DFT results

According to r²SCAN+rVV10, Sc3InO in Pm-3m, cubic has a density ρ of 5.11 g/cc, a decomposition energy (negative if stable) of -34 meV atom⁻¹, an atomization energy per atom of 5.28 eV per atom and a DOS(EF) of 0.64 per eV per atom.
At the r²SCAN level, Y2Si3 in Imm2 shows a density ρ of 4.05 g/cc, a decomposition energy (negative if stable) of 88 meV atom⁻¹, an atomization energy per atom of 5.12 eV per atom and a DOS(EF) of 0.26 per eV per atom.
According to r²SCAN+rVV10, Sc3In2Te6 in C2/m, monoclinic has an average volume per atom of 31 Å^3/atom.
According to r²SCAN, the (10-11) YRh3 surface in P6_3/mmc, hexagonal has a specific surface energy of 2.0 J/m^2.
At the r²SCAN+rVV10 level, Ti7NbN8 in Fm-3m, cubic shows a theoretical VBM–CBM gap of 0.0 eV.
At the r²SCAN+rVV10 level, laitakarite (Bi4Se3) in R-3m shows an average volume per atom of 31 Å^3/atom. In experiments on it, the volume is 30.08 Å³/atom (diffraction).
At the r²SCAN level, the (10-13) Mn3Pt surface in P6_3/mmc, hexagonal shows an electron work function of 4.1 eV.
At the the bands' velocities (r²SCAN, with PBEsol's spin-orbit correction) level, HfNb2C3 in P-3m1, trigonal shows a r2SCAN plasma energy including any spin-orbit correction of 5.29 eV.
According to r²SCAN, ThPt3B in P4mm, tetragonal has a shear modulus of 70 GPa and a tensile modulus of 188 GPa.
According to r²SCAN+rVV10, Cs3In2Sb2 in Immm, orthorhombic has a spectral width of the transparent region above the lowest plasmon frequency of 0.76 eV, a hyperbolic bandwidth of 0.25 eV, a C* of 4, a CIE L* of 62, a color coordinate a* of 0.00 and a b* value of -4.
According to Boltzmann equation in r²SCAN, ZnBeO2 in I-42d has an anisotropy factor κ_lat(max)/κ_lat(min) at T = 300 K from the BTE with the r2SCAN meta-GGA of 1.20, a κ_lat along the lowest-conductivity axis (T = 300 K, BTE, r²SCAN) of 23.44 W/(m K), a r2SCAN average phonon linewidth-to-frequency ratio at 300 K of 0.9 % and an isotropic average of the lattice thermal conductivity tensor at 300 K (Boltzmann transport, r2SCAN meta-GGA) of 26.59 W/(m K).
At the r²SCAN level, the (112) ZnInGeAs3 surface in I-42d, tetragonal (remark: may be polar) shows a specific surface energy of 0.8 J/m^2.
According to r²SCAN+rVV10, GdAgTe2 in P-421m has a B0 of 45 GPa.
At the r²SCAN level, TiTa2O6 in P-1, triclinic (treated as non-magnetic) shows a heat of formation of -3.0 eV per atom.
At the r²SCAN+rVV10 level, Cs2Hf3Se6 in C2/m shows a Drude plasma frequency for E ∥ a of 3.71 eV, a plasma frequency for light polarized along b of 3.73 eV, a plasma frequency for light polarized along c of 1.11 eV and a maximum plasma frequency over all directions of 3.73 eV.
According to r²SCAN, with independent particles, Ca2Rh3Bi5 in Ibam has an imaginary refractive index k of the film at 248 nm of 2.34 and a film refractive index at 248 nm of 1.84.